Calculated properties

1. PbCdSSe [R3m]: DFT-HSE06 theoretical width of the largest electronic gap close to E_F 1.173 eV, theoretical E_gap (HOMO-LUMO) 1.173 eV
2. tin(II) oxide, F_{O} defect in a sheet, 25% F-doped: DFT-PBE vertical distance between the top and bottom atoms 2.558 Å, avg. dopant–NN distance (4 neighbors) 2.400 Å, per-atom area change ΔA/A_0 -0.913 %
3. HfTiMo2Si4 [Pm]: DFT-r2SCAN a-axis lattice constant 4.925 Å, lattice constant b 3.895 Å, c lattice constant 6.211 Å
4. MnBi2Te4 [R-3m], sheet, 1 layer: r²SCAN+D3(BJ) ionization potential 5.04 eV
5. AuSbTe2(11-20) surface [R3m], film thickness 4.1 Å: RPBE ionization potential 3.88 eV
6. CdHgSTe [P3m1]: Stillinger-Weber (force field) V/N 29.1 Å^3/atom
7. Cs2HfCl6 [Fm-3m]: DFT-PBEsol theoretical minimum direct energy gap 4.097 eV [observed: optical gap 5.6 eV (powder, photoluminescence excitation maximum of the intrinsic 375 nm emission)]
8. Hg2Cd2S3Se(11-20) surface [P3m1], film thickness 8.5 Å: DFT-PBEsol E_vac − E_CBM 4.67 eV
9. ZrHfS2Se2 [P2/m], two-dimensional crystal, 2-layer slab: DFT (LDA) hole effective mass m_h* harmonically averaged over directions 0.179 m_e
10. Ga2TeSe [P-6m2], neutral Se vacancy, 32-atom cell: PBE+D3(BJ) mean outward NN displacement Δr around the defect -0.108 Å, max. displacement of host atoms 0.475 Å
11. AlGaInYN4 [Cm]: HSE06@PBE theoretical E_g 2.29 eV
12. Si6Ge5C [Cm], neutral He_{i} defect, 36-atom supercell, elemental reference states: DFT-PBEsol defect formation energy 1.09 eV